| compound | space group | system | method | result | measured |
|---|---|---|---|---|---|
| V3Mo5N8 | P-3m1 | B_N (next to 3 Mo and 3 V), substituted fraction x = 1/16 | r2SCAN | mean density of states in a window of roughly ±0.4 eV centred on E_F 0.454 states/eV per atom | - |
| YMn2Si2 | I4/mmm | - | PBEsol | mean density of states in a window of roughly ±0.4 eV centred on E_F 0.613 states/eV per atom; spin polarization around the Fermi energy -6.02 %; largest local magnetic moment (spin contribution) 1.766 μ_B | ordered moment = 2.4 μB (for Mn, 80 K, neutron powder diffraction) |